DFT results

At the r²SCAN level, tetragonal MgNbGa$_{2}$ intermetallic (space group P4/mmm, no. 123) shows a volume of 16 Å³ per atom.

According to rev-vdW-DF2, trigonal arsenic triselenide (space group P-3m1, no. 164) (+1.6% biaxial strain in the (0001) plane) has a lowest optical phonon at the zone centre (negative if imaginary) of 54.35 cm⁻¹.

According to r²SCAN, monoclinic LaIn$_{2}$BiTe$_{2}$S$_{2}$ (space group P2/m, no. 10) has a volume of 33 Å³ per atom.

As measured, InAlP2 (alloy, F-43m) has a refractive index of 2.9251 (film, at 1735.21 nm, spectroscopic ellipsometry at 1.735 µm). According to r²SCAN, InAlP2 (space group R3m) (+3% biaxial strain in the (11-20) plane) has a lowest optical phonon at the zone centre (negative if imaginary) of 51.34 cm⁻¹, a mean electronic relative permittivity of 8.583 and a long-wavelength refractive index (mean over directions) of 2.930.

According to HSE, Ag3Al5 (space group Amm2) has a calculated band gap of 0.0 eV.

According to r²SCAN, tetragonal calcium iridium gallium silicide (Ca$_{2}$Ir$_{2}$GaSi) (space group P4mm, no. 99) has a volume of 20 Å³ per atom.

According to PET-MAD-S 1.6 (machine-learned potential), tetragonal HfPt$_{2}$Au intermetallic (space group I4/mmm, no. 139) has a lowest optical phonon at the zone centre (negative if imaginary) of 108.5 cm⁻¹.

At the GFN1-xTB (tight binding) level, trigonal Sn$_{2}$Ge$_{9}$Si (space group P3m1, no. 156) shows a lowest optical phonon at the zone centre (negative if imaginary) of 24.18 cm⁻¹.

At the SOGGA level, rhombohedral NbSe$_{2}$H (space group R3m, no. 160) shows a mean electron mass of 0.57 electron masses.

According to PET-OMAD-S (machine-learned potential), Cd5ZnSe2Te4 (space group P3m1) has a lowest optical phonon at the zone centre (negative if imaginary) of 18.28 cm⁻¹.

At the PET-OMat-S (machine-learned potential) level, trigonal scandium nitride (Sc$_{3}$N$_{2}$) (space group P-3m1, no. 164) (+1.5% biaxial strain in the (0001) plane) shows a volume of 15 Å³ per atom.

According to PET-MAD-S 1.6 (machine-learned potential), monoclinic CuAgGeS$_{2}$Te (space group Cm, no. 8) (+1.5% biaxial strain in the (010) plane) has an energy relative to the unstrained cell of 3.168 meV/atom and a mean in-plane stress, positive in tension of 1.491 GPa.